Simulation summary

Sn4ZrS4Se6 [P3m1] by rVV10 -> electron effective mass m* 0.43 m0
GaPSSe3 [P1] by LDA -> electron effective mass m* 0.59 m0
black P [Cmce] by r2SCAN+D3(BJ) (remark: without LO-TO splitting) -> highest optical phonon frequency at Γ 481 cm⁻¹; vs measured: highest zone-centre phonon = 467 cm⁻¹ (orthorhombic A17 black phosphorus, Raman)
RhPtAs [F$\bar{4}$3m] by PET-OMat-S (machine-learned potential) -> ΔH$_f$ -0.3 eV atom⁻¹
Ge$_3$TiO$_8$ [Pmmm] by PBEsol -> B$_0$ 227 GPa
W$_2$Mo [Fmmm] by PET-OMat-S (machine-learned potential) -> volume 16 Å3/atom
WPdNi$_2$Ge$_2$ [P4mm] by SevenNet-0 (machine-learned potential) (remark: without LO-TO splitting) -> highest optical phonon frequency at Γ 242 cm⁻¹
CaAuGa$_6$ [P4/mmm] by PBEsol -> a 4.422 Å, ρ$_{calc}$ 7.022 g cm⁻³, average nearest-neighbor distance 2.643 Å
powellite (CaMoO$_4$), +2% biaxial strain in (001), no Poisson relaxation by MGGAC -> calculated minimum direct band gap 3.998 eV; vs measured: unstrained CaMoO4 (tetragonal scheelite, I41/a): band gap = 4.5 eV (single crystal, optical absorption)
Pb$_3$ZnSe$_2$Te$_2$ [Amm2] by PBEsol (remark: without LO-TO splitting) -> highest optical phonon frequency at Γ 161 cm⁻¹
GeH$_3$Cl [Cmc2$_1$], under 1.5 GPa by r2SCAN+D3(BJ) (remark: without LO-TO splitting) -> highest optical phonon frequency at Γ 2258 cm⁻¹
Sn2ZrS4Te2 [P3m1] by rVV10 -> elastic stiffness constant C$_{33}$ 34.61 GPa, elastic stiffness constant C$_{44}$ 5.78 GPa, VRH Poisson's ratio 0.326
GaAl$_6$P$_2$As$_5$ [R3m] by r2SCAN -> volume 22 Å3/atom
InAlPSb [Pmc21] by LDA -> electron effective mass m* 0.13 m0
AlLa$_2$Y [I$\bar{4}$m2] by PET-MAD-S 1.6 (machine-learned potential) (remark: doubtful: the cell is unstable against strain in DFT) -> G$_{VRH}$ 21.43 GPa, E$_{Hill}$ 55.52 GPa, elastic stiffness constant C$_{11}$ 63.28 GPa, elastic stiffness constant C$_{12}$ 42.53 GPa, elastic stiffness constant C$_{13}$ 32.74 GPa, elastic stiffness constant C$_{33}$ 64.65 GPa
rhombohedral WS$_2$, +2.4% isotropic strain within the (0001) plane by HSE06+D3(BJ) -> calculated minimum direct band gap 1.995 eV; vs measured: unstrained WS2 (3R, R3m): smallest direct gap = 2.06 eV (77 K, A exciton transition energy, exciton binding not added)
ordered Rb$_{1.25}$Na$_{0.75}$S [Pm] by HSE06 -> calculated bandgap 2.7 eV
SrCaAuSb [F$\bar{4}$3m] by rSCAN -> ΔH$_f$ -1.0 eV atom⁻¹
Mg$_3$NiPd$_2$ [P4/mmm] by MACE-MPA-0 (machine-learned potential) -> volume 15 Å3/atom
CdHg2ZnTe4 [Pmm2] by MACE-MPA-0 (machine-learned potential) -> volume 35 Å3/atom
Bi$_2$SiO$_5$ [Cmc2$_1$] by PBEsol -> direction-averaged optical dielectric constant 5.013, n$_∞$ (orientational average) 2.239
V$_4$Cr$_2$N$_3$ [C2], in the Nb$_2$V$_4$N$_3$ lattice by PBEsol+SOC -> DOS within ~0.2 eV of E$_F$ 0.949 states/eV per atom, maximum local spin moment 0.912 Bohr magnetons, largest single-atom μ$_{orb}$ (magnitude) 0.005 Bohr magnetons
ScGa$_2$N$_3$ [Immm] by r2SCAN -> ρ$_{calc}$ 6.160 g cm⁻³, average nearest-neighbor distance 2.111 Å, a 3.049 Å, b lattice parameter 4.422 Å, lattice parameter c 9.055 Å, mean bond length between the Ga site and its 6 nearest neighbours 2.148 Å
LaPt$_4$Pd [F$\bar{4}$3m] by HSE06 -> VRH Poisson's ratio 0.325, longitudinal acoustic velocity (polycrystalline average) 4.141 km s⁻¹, polycrystalline shear wave velocity 2.107 km s⁻¹, θ$_D$^el 267.8 K
Ti3Nb3Ir2 [Pmm2] by SevenNet-0 (machine-learned potential) -> volume 17 Å3/atom
Cd$_2$YBiO$_6$ [R3] by HISS -> volume 14 Å3/atom
CdSiF$_6$ [R$\bar{3}$] by r2SCAN+D4+SOC -> electron effective mass m* 0.60 m0
TaFeCoSi [F$\bar{4}$3m] by PBEsol -> DOS within ~0.4 eV of E$_F$ 0.402 states/eV per atom, spin polarization near E$_F$ 39.79 %, largest normal-mode wavenumber at the simulation cell's Brillouin-zone center 320.9 cm⁻¹, maximum local spin moment 1.085 Bohr magnetons
Sr$_2$Ca$_2$Mg$_2$AsP$_3$ [Cm], shear strain of +1.5% between the [001] and [010] directions by r2SCAN (remark: without LO-TO splitting) -> highest optical phonon frequency at Γ 344 cm⁻¹
B2 RuAl [Pm$\bar{3}$m] by r2SCAN -> volume 13 Å3/atom; vs measured: volume = 13.39 Å³/atom (diffraction)
LaAu2Sn2 [I4/mmm] by r2SCAN -> ρ$_{calc}$ 10.38 g cm⁻³, average nearest-neighbor distance 2.908 Å, a 4.707 Å, lattice parameter c 11.12 Å, mean bond length between the Sn site and its 5 nearest neighbours 2.743 Å
B1 AlN, -2% isotropic strain within the (110) plane by LDA -> calculated bandgap 4.3 eV; vs measured: unstrained AlN (2H, P63mc): band gap = 6.2 eV (direct)